[PBE] V2AlO4 (space group #141) (remark: doubtful): density of electronic states g(E) within roughly 0.4 eV on either side of the Fermi level = 0.371 states/eV per atom
[r2SCAN] Ba2SrTi3O9 (space group #8), (001)-plane biaxial strain: +0.5%: calculated Eg (direct) = 2.807 eV
[PBE] GdCuSn (space group P63mc), +2% uniaxial strain along [1-100]: cell length a = 4.636 angstrom, lattice parameter c = 7.351 angstrom, volumetric mass density = 8.347 g/cm³, average nearest-neighbor distance ⟨dNN⟩ = 2.805 angstrom, shortest Cu–neighbor distance in the first coordination shell = 2.722 angstrom, longest Cu bond length in the first coordination shell = 3.041 angstrom; vs measured: unstrained GdCuSn (P63mc): a = 4.533, c = 7.373 Å (polycrystal, 295 K, powder X-ray diffraction)
[LDA] CdHg3STe3 (space group #25): lowest zone-center optical phonon frequency (negative if imaginary) = 20.25 cm⁻¹
[LDA (VWN)] FeCoNi2 (space group #166), (0001)-plane biaxial strain: -1.5%: density of electronic states g(E) within roughly 0.2 eV on either side of the Fermi level = 1.135 states/eV per atom, average Fermi velocity = 2.987 10⁵ m/s, near-EF spin polarization = -52.77 %, maximum local spin moment = 2.129 Bohr magnetons
[optB88-vdW] In4AlAs5 (space group I-4m2), -2.4% uniaxial strain along [100]: volume per atom = 27.8 Å³ per atom
[r2SCAN] B2 PdMn (space group Pm-3m), +3% biaxial strain in the (110) plane: density of electronic states g(E) within roughly 0.4 eV on either side of the Fermi level = 0.458 states/eV per atom, maximum local spin moment = 4.042 Bohr magnetons; vs measured: unstrained PdMn (CuAuI type, P4/mmm): ordered moment = 4.4 μB (for Mn, 298 K, neutron diffraction)
[revPBE+U+D4] Mg3ZnO4 (space group #221), shear strain of +1.5% between the [001] and [110] directions (remark: doubtful): hole conductivity effective mass (directional harmonic mean) = 1.005 m_e
[PBE] Ti2CuAl (space group P4/mmm), -1% biaxial strain in the (001) plane: density of electronic states g(E) within roughly 0.2 eV on either side of the Fermi level = 1.010 states/eV per atom
[PBEsol] t-ZrO2, +1.2% [001] uniaxial strain: volume per atom = 11.2 Å³ per atom; vs measured: unstrained ZrO2 (P42/nmc): volume = 11.16 Å³/atom (diffraction)
[r2SCAN+D3(BJ)] In3AlGa2S3Se3 (space group #8): electron band mass = 0.20 m_e
[optB88-vdW] ZrMo2ReS8 (space group P3m1), +2.4% biaxial strain in the (0001) plane: calculated VBM–CBM gap = 0.00 eV
[PBEsol] Mn3InC (space group Pm-3m), no spin: volume per atom = 11.3 Å³ per atom
[PBE] CaTlGaN2 (space group #8) (remark: doubtful: it includes the strain energy of another functional's geometry): formation energy per atom = -0.16 eV atom⁻¹
[r2SCAN] Ga6N3P2As (space group P3m1), +1.2% biaxial strain in the (0001) plane: volume per atom = 16.2 Å³ per atom
[PBE0@PBE] InGa2AlO6 (space group #8), (100)-plane biaxial strain: +1%: calculated VBM–CBM gap = 4.45 eV
[PBE] BiNbSe4, sheet, +1.5% uniaxial strain in its plane, at right angles to a shortest lattice vector: calculated VBM–CBM gap = 0.00 eV
[LAK] WMoSe2Te2 (space group #187), +0.75% [1-100] uniaxial strain: calculated VBM–CBM gap = 0.60 eV
[GW (G0W0@PBE)] InGaSe2 (space group #186): calculated Eg (direct) = 1.156 eV
[r2SCAN+rVV10] TiS2 (space group #164) (remark: without LO-TO splitting): highest phonon wavenumber at q = 0 (without LO–TO splitting) = 380 cm⁻¹
[PET-OMAD-S (machine-learned potential)] Ga3PAs2 (space group #119): bulk modulus B0 = 68 GPa
[PET-OMat-S (machine-learned potential)] SnSi4Ge5 (space group #8): lowest zone-center optical phonon frequency (negative if imaginary) = 56.54 cm⁻¹
[r2SCAN+D3(BJ)] W2S3Se (space group #156): calculated Eg (direct) = 1.146 eV
[PET-OMat-S (machine-learned potential)] InGa2N3 (space group #156): elastic constant C44 = 72.12 GPa, Voigt-Reuss-Hill Poisson ratio ν_VRH = 0.258, HV (empirical estimate) = 12.58 GPa, isotropic aggregate VP = 6.402 km/s, aggregate shear-wave velocity VS = 3.659 km/s, Debye temperature from elastic wave velocities = 512.5 K
[MACE-MPA-0 (machine-learned potential)] Mn2SeTe (space group P3m1) (remark: not the ground state): lowest zone-center optical phonon frequency (negative if imaginary) = 38.93 cm⁻¹
[PBEsol] RuCo2NiSi8 (space group Cm), +2% uniaxial strain along [001]: density of electronic states g(E) within roughly 0.4 eV on either side of the Fermi level = 0.351 states/eV per atom, strain energy = 2.482 meV/atom, σ (uniaxial, tension positive) = 2.926 GPa
[PBE] Si3C2Ge (space group #44): density of electronic states g(E) within roughly 0.2 eV on either side of the Fermi level = 0.134 states/eV per atom
[HSE06] MgSiN2 (space group #156): calculated Eg (direct) = 2.748 eV; vs measured: MgSiN2 (Pna21): smallest direct gap = 6.35 eV (film, optical transmittance)
[r2SCAN+rVV10] NbMoN2 (space group P3m1): density of electronic states g(E) within roughly 0.2 eV on either side of the Fermi level = 0.570 states/eV per atom, average Fermi velocity = 3.318 10⁵ m/s
[PBEsol] Al4SeS3 (space group #6): aggregate shear-wave velocity VS = 2.457 km/s, Debye temperature from elastic wave velocities = 285.0 K
[HSE06@PBE] BN (space group #187), (0001)-plane biaxial strain: -2.4%: calculated VBM–CBM gap = 5.82 eV; vs measured: unstrained BN (P-6m2): optical gap = 6.04 eV (deep-UV cryogenic micro-photoluminescence of the exciton)
[PBEsol] HfSTe, 2D slab, ε_biax = +1% in plane (remark: without LO-TO splitting): highest phonon wavenumber at q = 0 (without LO–TO splitting) = 289 cm⁻¹